At the r²SCAN+D3(BJ) level, Sc$_8$SeS$_5$Te$_6$ (Pm, #6) shows a formation energy of -1.7 eV per atom.

At the DFT-PBEsol level, C1b MnNiSb (+1.5% (001) biaxial strain) shows a density of states within about 0.2 eV of the Fermi level of 0.247 states/eV per atom, a mean Fermi velocity of 8.087 10⁵ m/s, a spin polarisation near the Fermi level of 95.25 %, a largest spin moment on one atom of 3.632 μB, an energy relative to the unstrained cell of 4.218 meV/atom and a mean in-plane stress, positive in tension of 2.771 GPa. In the lab, unstrained MnNiSb (half-Heusler, F-43m) shows an ordered moment of 3.85 μB (for Mn, spin moment only, XMCD sum rules).

According to DFT (r2SCAN), Pt$_2$Ni$_3$Co$_5$ (Amm2, #38) (+4.5% [010]/[001] shear strain) has a mean distance to the nearest neighbour of 2.459 Å, a shortest distance from Ni to its first shell of neighbours of 2.358 Å and a longest distance from Ni to its first shell of neighbours of 2.740 Å.

According to WC, ZnAuPt$_2$Ba$_4$ (P$\bar{6}$m2, #187) (+1.6% (11$\bar{2}$0) biaxial strain) has a density of states within about 0.2 eV of the Fermi level of 0.647 states/eV per atom, an energy relative to the unstrained cell of 2.283 meV/atom and a mean in-plane stress, positive in tension of 0.638 GPa.

At the MACE-MPA-0 (machine-learned potential) level, MgCoRuZr (F$\bar{4}$3m, #216) shows a shear modulus (Hill average) of 60.02 GPa, a Young's modulus (Hill average) of 156.4 GPa, an elastic constant C11 of 213.0 GPa, an elastic constant C12 of 91.80 GPa, an elastic constant C44 of 59.64 GPa and a Poisson's ratio (Hill average) of 0.303.

At the DFT-PBEsol level, Tl$_3$HgIr$_4$ (P4/mmm, #123) shows a volume of 17 Å³ per atom.

At the PBE0 level, TiZrO$_4$ (Pmmm, #47) (uniaxial [010] strain of +2.4%) shows a calculated smallest direct gap of 4.173 eV. Experiment gives unstrained TiZrO4 (alloy, Pbcn) a band gap of 3.65 eV (diffuse reflectance at room temperature).

At the r²SCAN+rVV10 level, ScGe$_2$BiTe$_5$ (P3m1, #156) (-3% (0001) biaxial strain) shows a strain normal to the (0001) plane of 2.291 %.

According to DFT-PBEsol, NbO2 (I41/amd) has a volume of 12 Å³ per atom. Measurements on NbO2 (I41/a) find a volume of 11.69 Å³/atom (diffraction).

At the DFT (r2SCAN) level, CuCN (P6mm, #183) (-1.2% (11$\bar{2}$0) biaxial strain) shows a lattice constant a of 3.354 Å, a lattice constant c of 4.726 Å, a density of 3.201 g/cm³, a mean distance to the nearest neighbour of 1.366 Å, a shortest distance from N to its first shell of neighbours of 1.160 Å and a longest distance from N to its first shell of neighbours of 1.160 Å. Experiment gives unstrained CuCN (monoclinic) a density of 2.92 g/cm³.

According to DFT (r2SCAN), TaYO$_4$ (Cmc2$_1$, #36) (uniaxial [001] strain of +1.5%) has an energy relative to the unstrained cell of 1.835 meV/atom and a uniaxial stress, positive in tension of 3.107 GPa.

At the PET-OMat-S (machine-learned potential) level, SnAl$_4$Co$_5$ (P4/mmm, #123) shows an elastic constant C44 of 83.82 GPa, a Poisson's ratio (Hill average) of 0.294, a longitudinal speed of sound in a polycrystal of 6.166 km/s, a transverse speed of sound in a polycrystal of 3.333 km/s and an elastic Debye temperature of 478.8 K.